Simulation summary

1. monoclinic Mo2 O12 Y5 in C2/m: r2SCAN, at 300 K with vibrations vibrationally corrected r²SCAN volume at 300 K 13.29 Å3/atom; vs experiment: volume 13.10 Å³/atom (diffraction)
2. triclinic P4 Ru1 Si4 in P1: r2SCAN, at 300 K with vibrations vibrationally corrected r²SCAN volume at 300 K 16.94 Å3/atom
3. orthorhombic As3 In1 Rh4 in Imm2: r2SCAN, at 300 K with vibrations vibrationally corrected r²SCAN volume at 300 K 16.57 Å3/atom
4. zinc-blende AlN: r2SCAN+rVV10, at 300 K with vibrations vibrationally corrected r²SCAN volume at 300 K 10.49 Å3/atom; vs experiment: AlN (P63mc): volume 10.43 Å³/atom (diffraction)
5. orthorhombic As1 Cd1 P1 in I2₁2₁2₁: r2SCAN, at 300 K with vibrations vibrationally corrected r²SCAN volume at 300 K 24.08 Å3/atom
6. trigonal As2 Ca1 Cd2 in P3̄m1: r2SCAN+rVV10, at 300 K with vibrations vibrationally corrected r²SCAN volume at 300 K 24.16 Å3/atom; vs experiment: volume 23.99 Å³/atom (diffraction)
7. rhombohedral Ag1 Ni8 Sc3 in R3m: r2SCAN, at 300 K with vibrations vibrationally corrected r²SCAN volume at 300 K 13.32 Å3/atom
8. tetragonal Hf2 Si1 in I4/mcm: r2SCAN, at 300 K with vibrations vibrationally corrected r²SCAN volume at 300 K 18.66 Å3/atom
9. rhombohedral Sb₂Te₃ in R3̄m: r2SCAN+rVV10, at 300 K with vibrations vibrationally corrected r²SCAN volume at 300 K 33.30 Å3/atom; vs experiment: volume 31.24 Å³/atom (diffraction)
10. LiNbO3-type ZnSnO3 in R3c: r2SCAN, at 300 K with vibrations vibrationally corrected r²SCAN volume at 300 K 11.36 Å3/atom
11. HfNi5 in F-43m: r2SCAN, at 300 K with vibrations vibrationally corrected r²SCAN volume at 300 K 12.21 Å3/atom
12. Heusler Co₂FeSi: r2SCAN, at 300 K with vibrations vibrationally corrected r²SCAN volume at 300 K 11.08 Å3/atom